DFT results

crystal & symmetry & system & functional & remark & result & experimental value \\
\hline
LiIn3 & Pm-3m & - & r2SCAN meta-GGA & - & electronic DOS in a window of about ±0.4 eV centered on the Fermi energy 0.355 states/eV per atom & - \\
tetragonal Ti$_3$MoRu$_3$Co & P4mm & - & MACE-MPA-0 (machine-learned potential) & - & ΔH$_f$ -0.45 eV/atom & - \\
hexagonal NbCr$_6$Ge$_6$ & P6/mmm & - & GGA-PBEsol & - & electronic DOS in a window of about ±0.4 eV centered on the Fermi energy 0.966 states/eV per atom & - \\
monoclinic Ba$_4$Ca$_2$SnGeTe$_8$ & C2/m & - & GGA-PBEsol & - & calculated E$_g$ 1.30 eV & - \\
tetragonal Hf$_8$Si & I4/mmm & - & DFT-LDA & - & volume 19.6 A^3/atom & - \\
SrHOF & P63mc & +3% shear strain between [1-100] and [11-20] & revM06 & - & calculated E$_g$ 8.05 eV & - \\
orthorhombic Cu$_3$Au$_2$AgPb$_2$ & Amm2 & - & r2SCAN meta-GGA & - & theoretical density 12.11 g/cm³; mean nearest-neighbour (NN) spacing 2.666 angstrom; unit cell dimension a 3.770 angstrom; unit-cell parameter b 6.454 angstrom; lattice parameter c 12.47 angstrom; average first-shell bond length around the Cu site 2.724 angstrom & - \\
tetragonal Cs$_2$FeF$_5$ & P4/mmm & - & GGA-PBEsol & - & modulus of rigidity (Hill average) 13.08 GPa; VRH Young's modulus 33.19 GPa; ω$_{max}$(Γ) of the simulation cell 493.2 1/cm; largest local magnetic moment (spin contribution) 3.963 Bohr magnetons; ν$_H$ 0.269; longitudinal sound velocity v$_l$ (polycrystalline) 3.195 km/s & - \\
WAu3 & Pmmn & +0.75% uniaxial strain along [010] & HSE12 & - & calculated E$_g$ 0.00 eV & - \\
monoclinic ZnScAlSe$_2$Te$_2$ & C2 & - & PET-MAD-S 1.6 (machine-learned potential) & - & volume 29.6 A^3/atom & - \\
tetragonal Sr$_2$Zn$_3$Ga$_4$Si & P$\bar{4}$m2 & (001) biaxial strain, ε = +1.6% & WC & doubtful & electronic DOS in a window of about ±0.2 eV centered on the Fermi energy 0.275 states/eV per atom & - \\
monoclinic C$_5$H$_{10}$N$_2$O$_6$ & P2$_1$ & at p = 8 GPa & M06-2X & - & calculated E$_g$ 9.49 eV & - \\
CoNi5S8 & F-43m & - & GGA-PBEsol & - & volume 14.2 A^3/atom & - \\
trigonal Ni$_2$AuCuSn$_4$ & P312 & - & HSE12s & - & electronic DOS in a window of about ±0.4 eV centered on the Fermi energy 0.312 states/eV per atom & - \\
In5NAs4 & I4/mmm & - & DFT-LDA & - & volume 20.6 A^3/atom & - \\
cubic VPd$_3$ & Pm$\bar{3}$m & - & WC & - & total magnetic moment per atom 0.32 μB/atom & - \\
hexagonal AuCu$_5$ & P$\bar{6}$2m & - & WC & - & electronic DOS in a window of about ±0.2 eV centered on the Fermi energy 0.314 states/eV per atom & - \\
CsRbNaYCl6 & F-43m & -2.4% biaxial strain in the (001) plane & r2SCAN meta-GGA & - & average electron effective mass 1.38 m₀ & - \\
trigonal Sn$_3$Mn$_3$Se$_2$Te$_4$ & P3m1 & - & vdW-DF & - & total magnetic moment per atom 1.17 μB/atom & - \\
tetragonal CrSn$_2$O$_6$ & P4$_2$/mnm & -0.8% [110] uniaxial strain & v2-sregTM & - & lowest photon energy hν with α ≥ 10 μm⁻¹ 1.671 eV; reflectance (589 nm) 17.68 %; refractive index at a wavelength of 589 nm 2.305; optical extinction coefficient at a wavelength of 589 nm 0.528; refractive index at a wavelength of 193 nm 1.877; optical extinction coefficient at a wavelength of 193 nm 1.246 & - \\
orthorhombic chlorosilane & Cmc2$_1$ & - & AFQMC & - & cohesive energy E$_c$ 3.025 eV/atom & - \\
double perovskite LiLa$_2$RuO$_6$ & - & (001) biaxial strain, ε = -1.2% & r2SCAN meta-GGA & - & largest local magnetic moment (spin contribution) 2.009 Bohr magnetons; median optical transition energy E$_{med}$ 6.698 eV; strain energy 2.384 meV/atom; half-trace of the in-plane stress tensor (compression negative) -2.331 GPa & unstrained LiLa2RuO6 (P21/c): ordered moment = 2.2 μB (for Ru, give or take 0.2, by neutron diffraction) \\
Rh7Ag & Fm-3m & - & r2SCAN meta-GGA & - & unit cell dimension a 7.670 angstrom; theoretical density 12.19 g/cm³; mean nearest-neighbour (NN) spacing 2.712 angstrom & - \\
orthorhombic Mg$_2$NiS$_4$ & Imma & - & BEEF-vdW & - & electronic DOS in a window of about ±0.4 eV centered on the Fermi energy 0.513 states/eV per atom & - \\
coronene (C$_{24}$H$_{12}$) & - & at p = 1 GPa & HSE06+D3(BJ) & - & calculated E$_g$ 2.92 eV & C24H12 (P21/c): optical gap = 2.8 eV (film, 100 nm, electron energy-loss spectroscopy) \\
tetragonal HfIrIn$_5$ & P4/mmm & - & HISS & - & bulk modulus 105 GPa & - \\
orthorhombic zirconium monoboride & Pnma & - & HSE06 hybrid DFT & - & volume 13.4 A^3/atom & - \\
trigonal TlIrCrO$_6$ & P312 & - & SevenNet-0 (machine-learned potential) & - & modulus of rigidity (Hill average) 18.52 GPa; VRH Young's modulus 51.67 GPa; single-crystal elastic constant C11 166.6 GPa; single-crystal elastic constant C12 101.6 GPa; single-crystal elastic constant C13 57.23 GPa; single-crystal elastic constant C33 73.98 GPa & - \\
orthorhombic LaPtGe$_2$ & Cmcm & +2.4% [010] uniaxial strain & r2SCAN meta-GGA & - & electronic DOS in a window of about ±0.2 eV centered on the Fermi energy 0.338 states/eV per atom; strain energy 4.166 meV/atom; σ (uniaxial, tension positive) 2.585 GPa & - \\
Co2RuSi2 & R3m & - & GGA-PBEsol & - & theoretical density 8.036 g/cm³; mean nearest-neighbour (NN) spacing 2.305 angstrom; unit cell dimension a 3.862 angstrom; lattice parameter c 13.20 angstrom; average nearest-neighbor distance at the 14-coordinate Ru site 2.661 angstrom & - \\
tetragonal Sc$_2$HfAs$_3$ & I4/mmm & - & HSE03 & - & calculated E$_g$ 0.00 eV & - \\
Pb6HgSTe6 & R3m & - & PET-OMAD-S (machine-learned potential) & - & softest optical mode frequency at q = 0 (negative if unstable) 18.87 1/cm & - \\